Computed values

Compound; Space group; Case; Functional; Volume [Å³ per atom]; measured
tetragonal strontium tin oxide; I4/mcm; [001] axis strained uniaxially by +1.5%; DFT (PBEsol); 13.3; unstrained SrSnO3 (Pnma): volume = 13.07 Å³/atom (diffraction)